When unstrained ZrO2 (monoclinic, P21/c) is measured, the smallest direct gap is 5.3 eV (electron energy loss spectroscopy). Calculations on anatase-type zirconia (space group I4_1/amd, No. 141) (+1% uniaxial strain along [001]) with GW (G0W0 from PBE) yield a calculated minimum direct energy gap of 5.929 eV.
Calculations on ordered Zr0.25Ti0.75O2 (space group Cm, No. 8) (+4.5% shear strain between [001] and [010]) with PET-OMAD-S+D3(BJ) (machine-learned potential) yield an energy difference ΔE with respect to the unstrained lattice of 3.519 meV atom⁻¹ and a shear stress τ of 2.112 GPa.
Calculations on In2PI (space group R3m, No. 160) (on the lattice of In2PBr) with PBE+D3(BJ) yield an average nearest-neighbour interatomic distance of 2.756 angstrom and a mean bond length between the I site and its 3 nearest neighbours of 3.056 angstrom.
With DFT (r2SCAN), we obtain for Si4C3Ge (space group Amm2) (+0.8% uniaxial strain along [010]) a mean atomic volume of 13 Å³/atom.